Calculated properties

KSnP [P63mc, hexagonal] | DFT (PBEsol) | density ρ: 3.623 g/cm3 | mean NN distance: 2.810 angstrom | unit cell dimension a: 3.970 angstrom | lattice constant c: 12.68 angstrom | mean P-site bond distance (CN = 3): 2.623 angstrom
CrB-type NbB, uniaxial ε_[010] = +1%, ε_⊥ = 0 | DFT (PBE) | DOS within ~0.2 eV of E_F: 0.245 states/eV per atom | average v_F: 5.846 10⁵ m/s
MoP [P-6m2, hexagonal] | PET-OMAD-S (machine-learned potential) | c44: 161.2 GPa | ν_VRH: 0.281 | longitudinal acoustic velocity (polycrystalline average): 7.002 km s⁻¹ | isotropic aggregate V_S: 3.864 km s⁻¹ | θ_D from the mean sound velocity: 531.0 K; vs observed: Debye temperature = 573 K (hexagonal WC-type, single crystal, calorimetric, specific heat)
TaMo2 [I4/mmm, tetragonal] | PET-OMAD-S (machine-learned potential) | G_VRH: 83.67 GPa | VRH Young's modulus: 224.4 GPa | c11: 388.1 GPa | c12: 158.6 GPa | c13: 162.3 GPa | c33: 369.8 GPa